Simulation summary

Within PBEsol, ordered Ta0.5Nb0.5Ru in P4/mmm, #123 is found to have a cell volume per atom of 15.6 Å3/atom.
Heusler InAu2Sc was studied in PBEsol, where its cell volume per atom equals 18.7 Å3/atom. When it is measured, the volume is 18.73 Å³/atom (diffraction).
Within MEAM (force field), Cu3Pt in Pm-3m, #221 ((111) plane strained biaxially by -0.75%) is found to have a cell volume per atom of 12.6 Å3/atom.
NbVTa2C2 in P3m1, #156 was studied in r2SCAN, where its cell volume per atom equals 13.2 Å3/atom.
Within PET-OMat-S (machine-learned potential), C in Fd-3m (-0.8% biaxial strain in the (001) plane) is found to have a cell volume per atom of 5.6 Å3/atom. As measured, unstrained C (Fd-3m) has a volume of 5.67 Å³/atom (303 K, diffraction).
Within PBEsol, L12 Ni3Ge is found to have a cell volume per atom of 10.9 Å3/atom.
Cd2MgSe3 in I-4m2, #119 was studied in PET-OMat-S (machine-learned potential), where its cell volume per atom equals 28.9 Å3/atom.
Within MACE-MPA-0 (machine-learned potential), bcc vanadium is found to have a cell volume per atom of 13.2 Å3/atom. In experiments on it, the volume is 13.72 Å³/atom (diffraction).
silicon carbide (SiC) in P-6m2, #187 was studied in r2SCAN, where its cell volume per atom equals 10.9 Å3/atom. Experiment gives SiC (24-layer polytype, R3m) a volume of 10.37 Å³/atom (diffraction).
Within rigid-ion Morse (force field), tetragonal rutile tin dioxide ((001) plane strained biaxially by +3%) is found to have a cell volume per atom of 12.5 Å3/atom. When unstrained SnO2 (P42/mnm) is measured, the volume is 11.91 Å³/atom (diffraction).
Within PBEsol, InAl2N3 in P-3m1 is found to have a cell volume per atom of 9.7 Å3/atom.
zinc-blende ZnS in F-43m, #216 was studied in r²SCAN+D3(BJ), where its cell volume per atom equals 19.2 Å3/atom. As measured, ZnS (F-43m) has a volume of 19.78 Å³/atom (diffraction).
Within Buckingham (force field), anatase TiO2 in I41/amd is found to have a cell volume per atom of 11.3 Å3/atom. When it is measured, the volume is 11.36 Å³/atom (diffraction).
Within r²SCAN+rVV10+SOC, AuInAg2 in P4/mmm, #123 is found to have a cell volume per atom of 18.0 Å3/atom.
Within PBEsol+D3(BJ), rock-salt NaBr in Fm-3m (+3% biaxial strain in the (111) plane) is found to have a cell volume per atom of 25.1 Å3/atom. Experimentally, unstrained NaBr (Fm-3m) has a volume of 26.65 Å³/atom (305 K, diffraction).
CuAl in P63/mmc, #194 was studied in vdW-DF-cx, where its cell volume per atom equals 13.5 Å3/atom. As measured, CuAl (C2/m) has a volume of 14.03 Å³/atom (diffraction).